First-principles data

Crystal  Space group  System  Method  Remark  Volume [Å³ per atom]  observed
AgC4N3  Ima2  -  MACE-MPA-0+D3(BJ) (machine-learned potential)  doubtful: it relaxed to a cell whose proportions differ from the given one's by over 8%  15.0  -
Mn-Co-Al compound Mn2CoAl  F-43m, cubic  +0.75% equibiaxial strain in (110)  r²SCAN  -  13.0  -
C5H5ClIN  P21/m, monoclinic  uniaxial strain ∥ [001]: -0.75%  r2SCAN+D4  -  14.1  unstrained C5H5ClIN (P21/m): volume 14.63 Å³/atom (295 K, diffraction)
Al  R-3m  at 5 GPa  r²SCAN  -  15.2  Al (Fm-3m) at ambient pressure: volume 16.60 Å³/atom (diffraction)
Ni-Au-Cu-Sn compound Ni3AuCu2Sn2  Amm2, orthorhombic  uniaxial strain ∥ [001]: +3%  SevenNet-l3i5 (machine-learned potential)  -  14.7  -
SrCaTe4  P4/nbm  +1.6% uniaxial strain along [110]  HSE  -  33.5  -
Ca-In-Sn compound CaInSn  P63/mmc, hexagonal  -  SG4  -  26.0  -
Co2Zn2SnSi (cobalt zinc tin silicide)  Amm2, orthorhombic  -  GGA-PBEsol  -  15.0  -
InAl3N2As2  Cm, monoclinic  6 GPa  GGA-PBEsol  -  16.0  -
Ca2Ru3O8  C2/m  -  HSE  doubtful: the cell isn't fully relaxed  12.2  -
VBr3  C2/m  spins alternating (100) planes  HSE06+D3(BJ)  -  26.5  -
Pb2STe  Pmc21, orthorhombic  -  AM05  -  37.5  -
Sr2CoWO6 (strontium cobalt tungsten oxide)  Fm-3m, cubic  -  GGA-PBEsol  -  12.1  Sr2CoWO6 (P21/c): volume 12.39 Å³/atom (diffraction)
ZnRhTe (zinc rhodium telluride)  F-43m, cubic  -  vdW-DF2  -  22.2  -
Cd4ZnSTe4  R3m, rhombohedral  -  HSE  -  32.0  -
Sr-Ca-Pt-Pd compound SrCa3Pt2Pd  R3m, rhombohedral  ordering with R3m symmetry, 50% of pairs unlike  GGA-PBEsol  -  24.2  -